| Formula | Symmetry | Theory | Remark | Magnetization M [μ_B/atom] | experiment |
|---|---|---|---|---|---|
| Na3 Sb1 Se3 | Pm-3m | r2SCAN+rVV10 | - | 0.00 | - |
| GdMoC2 | Pnma | DFT (LDA) | - | 0.00 | - |
| cobalt(II) chromate (CoCrO$_4$) | Cmmm | r2SCAN+U | - | 0.17 | - |
| Co2 O5 P1 | P1 | r2SCAN+U | - | 0.00 | - |
| Mg1 Ni5 P3 | Cmcm | DFT (r2SCAN) | - | 0.00 | - |
| MgAu2RhO4 | P2/m | DFT (r2SCAN) | the magnetic order is undecided | 0.05 | - |
| Fe1 La2 Ni1 O6 | R-3 | r2SCAN+U | the magnetic order is undecided | 0.60 | - |
| Cs1 F2 Na1 | P4/nmm | DFT (r2SCAN) | - | 0.00 | - |
| Gd1 N1 O1 Zn1 | R-3m | r2SCAN+rVV10 | - | 0.00 | - |
| Na6Ni3Sn7O20 | P21/m | r2SCAN+U | the magnetic order is undecided | 0.00 | - |
| Ba3Mn2O5Br | P4/mmm | r2SCAN+rVV10 | - | 0.00 | - |
| Ga2 Mn4 Ti1 Zn1 | I4$_1$/amd | DFT (PBEsol) | - | 0.92 | - |
| Br3 Mg3 Sb1 | Pm-3m | r2SCAN+rVV10 | - | 0.00 | - |
| Au3 Cs2 F1 S2 | R-3m | DFT (PBE) | - | 0.00 | - |
| Al1 Si1 Tc2 | Fm-3m | DFT (r2SCAN) | - | 0.00 | - |
| Co1 Lu1 Zr2 | Cmcm | DFT (PBEsol) | - | 0.00 | - |
| strontium thioaluminate (SrAl$_2$S$_4$) | I-4 | HSEsol | - | 0.00 | - |
| half-Heusler LuPtSb | F-43m | DFT (r2SCAN) | - | 0.00 | - |
| Cr4 Cu1 Fe1 S8 | F-43m | DFT (PBE) | - | 0.50 | Fe0.5Cu0.5Cr2S4 (alloy, F-43m): saturation moment per atom = 0.4571 μB (4 K, SQUID magnetometry) |
| Al2 S2 Te1 | I4$_1$md | r2SCAN+rVV10 | - | 0.00 | - |
| Ca1 Ga2 P2 | P6$_3$/mmc | DFT (r2SCAN) | - | 0.00 | - |
| Ba1 P2 Zn2 | I4/mmm | DFT (r2SCAN) | - | 0.00 | - |
| B2 Ce1 Os3 | P6/mmm | DFT (PBE) | - | 0.00 | - |
| ZnFeInO4 | R3m | r2SCAN+U+rVV10 | - | 0.00 | - |